DFT results

formula; space group; case; method; calculated Eg [eV]; experiment
monoclinic TiS3; P21/m; -; vdW-DF3-opt2; 0.3; band gap 1.3 eV
cubic BAs; F-43m; on the r2SCAN structure; QSGW with the vertex; 2.1; band gap 1.82 eV (cubic (zinc blende), single crystal, 300 K, UV-visible absorption)